{"compound": "AgF2", "space_group": "R-3m, #166", "measured": "AgF2 (alpha-AgF2, Pbca): band gap = 2.2 eV (ceramic, spectroscopic ellipsometry)", "method": "DFT (r2SCAN)", "theoretical band gap E_g [eV]": 0.00}
{"compound": "ordered ZnGa0.5Al0.5AsS", "space_group": "Pm, #6", "method": "DFT (r2SCAN)", "theoretical band gap E_g [eV]": 1.81}
{"compound": "(011)-oriented Sc2Hf3Ge4 surface", "space_group": "Pnma, #62", "method": "DFT (r2SCAN)", "workfunction [eV]": 4.07}
{"compound": "Ba3MgAu4", "space_group": "Cmcm", "system": "compare: mixture", "method": "BEEF-vdW", "DFT formation energy E_form (BEEF-vdW) [eV per atom]": -0.757, "BEEF-vdW ensemble standard deviation of the formation energy [eV per atom]": 0.174, "uncertainty in the energy above the competing-phase mixture [meV per atom]": 5, "share of ensemble functionals that energetically favor it over the mixture of competing phases [%]": 0.00}